First-principles data

PBE gives Al1 Nb1 O6 Sr2 in Fm3̄m a calculated minimum direct energy gap of 3.03 eV.
r2SCAN gives Fe1 Ge1 H6 O6 in P1 a calculated minimum direct energy gap of 1.19 eV.
When B4 Li2 O7 (I41cd) is measured, the optical gap is 7.3 eV (absorption edge). PBE0 gives B4 Li2 O7 in I4₁cd a calculated minimum direct energy gap of 8.33 eV.
Experimentally, NaCl (Fm-3m) has a band gap of 8.5 eV (rock-salt, approximate). B3LYP gives rock-salt NaCl a calculated minimum direct energy gap of 6.67 eV.
When MgO (Fm-3m) is measured, the band gap is 7.83 eV. HSE06 with spin-orbit coupling predicts that MgO in Fm-3m (on the r2SCAN structure) has a calculated minimum direct energy gap of 6.53 eV.
an optimally tuned hybrid with spin-orbit coupling gives Bi12TiO20 in I23 (on the r2SCAN structure) a calculated minimum direct energy gap of 3.68 eV.
As measured, SrAl2O4 (P21) has a band gap of 6.5 eV. HSE06 with spin-orbit coupling gives α-SrAl₂O₄ (at the r2SCAN geometry) a calculated minimum direct energy gap of 6.04 eV.
In the lab, H3 O6 Rb1 Se2 (P212121) shows an optical gap of 4.84 eV (single crystal, 293 K, optical absorption edge). HSE06 gives H3 O6 Rb1 Se2 in P2₁2₁2₁ (at the r2SCAN geometry) a calculated minimum direct energy gap of 5.71 eV.
HSE06 predicts that Cl4 Te1 in C2/c (remark: it relaxed far from the starting structure) has a calculated minimum direct energy gap of 4.17 eV.
r²SCANh predicts that Ba1 O1 S1 Zn1 in Cmcm has a calculated minimum direct energy gap of 3.70 eV.
B3LYP predicts that O3 Se1 Zn1 in Pbca has a calculated minimum direct energy gap of 5.97 eV.
HSE06 gives α-CaB₄O₇ a calculated minimum direct energy gap of 7.49 eV.
Experimentally, SnS2 (P-3m1) has a smallest direct gap of 2.88 eV (CdI2 type, single crystal, forbidden direct transitions, optical absorption). HSE06+D3 gives 2H-SnS₂ in P3̄m1 a calculated minimum direct energy gap of 2.84 eV.
Experimentally, Zn2GeO4 (R-3) has a band gap of 4.4 eV (powder, diffuse reflectance). DD-r²SCANH with spin-orbit coupling predicts that Zn2GeO4 in R-3 (on the r2SCAN structure) has a calculated minimum direct energy gap of 5.67 eV.
r2SCAN gives marcasite-type RuAs2 in Pnnm a calculated minimum direct energy gap of 0.95 eV.
Experimentally, AgCd2GaS4 (Pmn21) has an optical gap of 2.15 eV (orthorhombic, 300 K). G₀W₀@r²SCAN, plus r²SCAN's shift by spin-orbit coupling predicts that AgCd2GaS4 in Pmn21 (on the r2SCAN structure) has a calculated minimum direct energy gap of 2.40 eV.
In the lab, HfO2 (P21/c) shows a smallest direct gap of 5.61 eV (monoclinic, powder, 300 K, diffuse reflectance). BEEF-vdW gives monoclinic HfO₂ in P2₁/c a calculated minimum direct energy gap of 4.18 eV.
CAM-B3LYP predicts that calcite-type FeBO₃ in R3̄c (structure optimized with r2SCAN+U) has a calculated minimum direct energy gap of 6.81 eV.
HSE06+D3 gives zircon-type YAsO₄ in I4₁/amd a calculated minimum direct energy gap of 6.31 eV.
Experiment gives Br5 Rb1 Sn2 (I4/mcm) an optical gap of 3.2 eV (powder, optical spectroscopy). CAM-B3LYP gives Br5 Rb1 Sn2 in I4/mcm (structure relaxed with r2SCAN+rVV10) a calculated minimum direct energy gap of 5.93 eV.
B3LYP gives Cl1 Na3 O4 W1 in P4/nmm (at the r2SCAN geometry) a calculated minimum direct energy gap of 6.61 eV.
HSE06+D3 gives Ba1 Cu1 O5 Sm2 in Pnma (remark: 4f levels left out) a calculated minimum direct energy gap of 3.76 eV.
As measured, Cd3P2 (P42/nmc) has a band gap of 0.55 eV (tetragonal). r2SCAN predicts that α-Cd3P2 in P42/nmc has a calculated minimum direct energy gap of 0.38 eV.
As measured, Dy2 S3 (Pnma) has a band gap of 1.77 eV (orthorhombic). CAM-B3LYP predicts that Dy2 S3 in Pnma (at the r2SCAN geometry) (remark: 4f levels left out) has a calculated minimum direct energy gap of 4.26 eV.